Simulation summary

Formula & Space group & System & Functional & Remark & Result & experiment \\
\hline
BiSbSe₃ & - & 2D sheet & r2SCAN meta-GGA & - & electron effective mass 0.13 electron masses & - \\
RhCuAl₂ & P4mm & (001) plane strained biaxially by -1% & GGA-PBE & - & lattice constant a 3.227 Å; lattice constant c 5.321 Å; density 6.605 g/cm³; mean distance to the nearest neighbour 2.519 Å; shortest distance from Cu to its first shell of neighbours 2.516 Å; longest distance from Cu to its first shell of neighbours 2.774 Å & - \\
Ta5VN3 & Cm & - & r2SCAN+rVV10 & - & density of states within about 0.2 eV of the Fermi level 0.381 states/eV per atom & - \\
YScInN3 & Imm2 & -2.4% biaxial strain in the (001) plane, other dimensions held & PET-OMAD-S (machine-learned potential) & - & energy relative to the unstrained cell 20.39 meV/atom; mean in-plane stress, positive in tension -11.29 GPa & - \\
B₅N₂P₃ & Imm2 & (010) plane strained biaxially by +1% & HSE06@PBE & - & calculated smallest direct gap 1.627 eV & - \\
LiNiP2O7 & C2 & - & HSEsol & - & largest spin moment on one atom 0.931 μB & - \\
FePtNi₂ & P-6m2 & +2.4% strain applied along the [1-100] axis & GGA-PBE & - & lattice constant a 2.678 Å; lattice constant c 8.336 Å; density 12.00 g/cm³; mean distance to the nearest neighbour 2.509 Å; shortest distance from Fe to its first shell of neighbours 2.473 Å; longest distance from Fe to its first shell of neighbours 2.678 Å & - \\
Ce₂AuO₄ & I4/mmm & - & SevenNet-l3i5 (machine-learned potential) & - & volume 14.7 Å³ per atom & - \\
hcp Ni & P6₃/mmc & - & GGA-PBEsol & - & density of states within about 0.2 eV of the Fermi level 1.987 states/eV per atom; spin polarisation near the Fermi level -82.92 %; largest spin moment on one atom 0.643 μB & Ni (Fm-3m): ordered moment = 0.6 μB (for Ni, reduced to saturation at 0 K) \\
rutile TaO₂ & - & under an applied pressure of 6 GPa & rSCAN & - & volume 11.5 Å³ per atom & TaO2 (I41/a) at ambient pressure: volume = 11.31 Å³/atom (diffraction) \\
BiSbSeTe₂ & R3m & +2.4% strain applied along the [0001] axis & PBE+D3(BJ) & - & mean transverse strain -0.580 % & - \\
W₃Si & P4₂/nbc & - & r2SCAN meta-GGA & - & density 16.10 g/cm³; mean distance to the nearest neighbour 2.519 Å; lattice constant a 9.875 Å; lattice constant c 4.905 Å; mean distance from the W site to its first shell of neighbours 2.877 Å & W3Si (Pm-3n): density = 16.2 g/cm³ (X-ray) \\
TiO₂ (anatase) & - & +1% uniaxial deformation along [110], cell otherwise fixed & CHGNet 0.3.0 (machine-learned potential) & - & energy relative to the unstrained cell 0.839 meV/atom; uniaxial stress, positive in tension 2.274 GPa & - \\
Ag₂CoSn & Pmm2 & - & PW91 & - & volume 17.7 Å³ per atom & - \\
Al₃P₂As & Imm2 & using the Ga₃P₂As cell parameters & HSE06@PBE & - & calculated band gap 2.13 eV & - \\
rock-salt YN & Fm-3m & - & LDA (VWN) & doubtful: the gap is so narrow that the bands may be crossed or inverted & calculated smallest direct gap 0.431 eV & smallest direct gap = 1.45 eV (powder, optical absorption edge) \\